At the HSE06@PBE level, trigonal MoWS2Se2 [P3m1] (+1% biaxial (0001) strain at constant perpendicular cell length) (remark: doubtful: the k-points may have missed a band edge, or a crossing of bands) shows a calculated band gap of 1.17 eV. In the lab, MoWS2Se2 (alloy, P63/mmc) shows an optical gap of 1.74 eV (nanostructure, UV-Vis absorbance).
At the Stillinger-Weber (force field) level, tetragonal Zn2SSe [P-4m2] (biaxially strained by +0.8% in the (110) plane) shows a mean atomic volume of 21.6 Å3/atom.
According to rev-vdW-DF2, h-BN [P63/mmc] (remark: doubtful) has a reciprocal of the direction-averaged inverse hole effective mass of 0.987 mₑ.
According to PET-OMat-S (machine-learned potential), rhombohedral CrVCSi [R3m] has a lowest optical-branch frequency at the BZ center (negative for an imaginary mode) of 122.5 cm^-1.
At the PET-OMAD-S (machine-learned potential) level, monoclinic Ti2ZrHfSi4 [Pm] (remark: without LO-TO splitting) shows a highest optical phonon frequency at Γ of 432 cm^-1.
According to DFT-PBE, rock-salt gallium nitride [Fm-3m] (biaxially strained by -4.5% in the (001) plane) (remark: without LO-TO splitting) has a highest optical phonon frequency at Γ of 406 cm^-1. When unstrained GaN (F-43m) is measured, the highest zone-centre phonon is 552 cm⁻¹.
According to DFT-PBEsol, trigonal GeSbCl [P3m1] (same cell size and shape as SnSbCl) has a nearest-neighbor distance averaged over all atoms of 2.890 Å and a mean distance d_avg of the 6 nearest atoms from the Ge site of 2.978 Å.
At the DFT-HSE06 level, monoclinic CuVCl2F [C2/m] (P = 3 GPa) shows a calculated band gap of 3.02 eV.
According to DFT-PBEsol, hexagonal YP2 [P6/mmm] has an incompressibility of 98 GPa.
At the DFT-r2SCAN level, cubic PbZnNi2 [Fm-3m] shows a formation enthalpy of 0.10 eV per atom.
At the SevenNet-0 (machine-learned potential) level, monoclinic Bi2Sn2Ni3 [Cm] (-2% axial strain in the [100] direction) shows an E_strain of 1.349 meV atom⁻¹ and a uniaxial tensile stress (negative in compression) of -1.109 GPa.
At the DFT-PBEsol level, hexagonal PbPtMg2 [P63/mmc] (P = 0.5 GPa) shows a mean atomic volume of 20.3 Å3/atom.
According to DFT-HSE06, triclinic Si3GeN4SeO [P1] (ordered P1 structure with 38% unlike-atom pairs) (remark: doubtful: it includes the strain energy of another functional's geometry) has an energy per atom referenced to the P1-ordered phase with 46% unlike pairs of 5.812 meV atom⁻¹.
According to EAM (force field), orthorhombic NiPdPtFe [Pmmm] (biaxially strained by +2% in the (001) plane) has an E_strain of 4.852 meV atom⁻¹ and a half-trace of the in-plane stress tensor (compression negative) of 2.857 GPa.
At the DFT-PBEsol level, NiCo2PtAl2 [P-4m2] shows a net spin moment of 0.59 Bohr magnetons per atom.
According to PBEsol+D3(BJ), SrAgSeCl [P4/nmm] has a mean atomic volume of 22.0 Å3/atom.
At the DFT-r2SCAN level, Ba3Ru2CrO9 [P63/mmc] shows a largest on-site spin moment of 2.640 μB.
At the DFT-PBEsol level, ZrTaSi4 [F222] (+2% uniaxial strain along [001]) shows an a of 4.902 Å, a b-axis length of 8.406 Å, a unit cell dimension c of 8.946 Å, a crystallographic density D_x of 6.929 g/cm3, a nearest-neighbor distance averaged over all atoms of 2.621 Å and a shortest Zr–neighbor distance in the first coordination shell of 2.668 Å.
At the r2SCAN+rVV10 level, VMoS2Te2 [P3m1] shows a net spin moment of 0.15 Bohr magnetons per atom.
According to DFT-PBEsol, orthorhombic Ti2PbSrO6 [Pmm2] (remark: doubtful) has an electron band mass of 0.91 mₑ.
At the DFT-PBEsol level, trigonal GaScYN3 [P3m1] (+1% axial strain in the [11-20] direction) shows a mean atomic volume of 11.6 Å3/atom.
According to DFT (LDA), cubic BiCsO3 [Pm-3m] (-2.4% axial strain in the [001] direction) (remark: doubtful) has a near-Fermi-level density of states (DOS, window half-width ≈ 0.2 eV) of 0.657 states/eV per atom.
At the DFT-PBE level, trigonal Ti2HfSi3C6 [P31m] shows a formation enthalpy of -0.13 eV per atom.
At the DFT-r2SCAN level, monoclinic SiGe3O8 [C2] (-2% axial strain in the [010] direction) shows a mean atomic volume of 14.3 Å3/atom.
At the rev-vdW-DF2 level, trigonal Hf3WSe2Te6 [P3m1] (same cell size and shape as WMo3Se2Te6) shows a near-Fermi-level density of states (DOS, window half-width ≈ 0.4 eV) of 0.620 states/eV per atom.
At the DFT (LDA) level, Hf2MoCN2 [P-3m1] shows a near-Fermi-level density of states (DOS, window half-width ≈ 0.2 eV) of 0.381 states/eV per atom.
At the PET-OMat-S (machine-learned potential) level, CaMgCo2Al8 [Cmmm] (+2% biaxial strain in the (001) plane) shows a mean atomic volume of 17.9 Å3/atom.
According to SevenNet-l3i5 (machine-learned potential), SnTiTe4 [P-3m1] (remark: doubtful: it includes the strain energy of another functional's geometry) has a formation enthalpy of -0.37 eV per atom.
According to DFT-PBEsol, tetragonal V2NbTaO10 [P4] has an incompressibility of 63 GPa.
At the PBE+D2 level, monoclinic In2TeS [P21/m] (remark: doubtful: it includes the strain energy of another functional's geometry) shows a formation enthalpy of -0.24 eV per atom.
At the DFT-PBE level, hexagonal Co4GeSi [P-6m2] (P = 6 GPa) shows a mean atomic volume of 11.0 Å3/atom.
According to EAM (force field), monoclinic Ni2CoFe3 [C2/m] (biaxially strained by +2% in the (001) plane) has a mean atomic volume of 11.3 Å3/atom.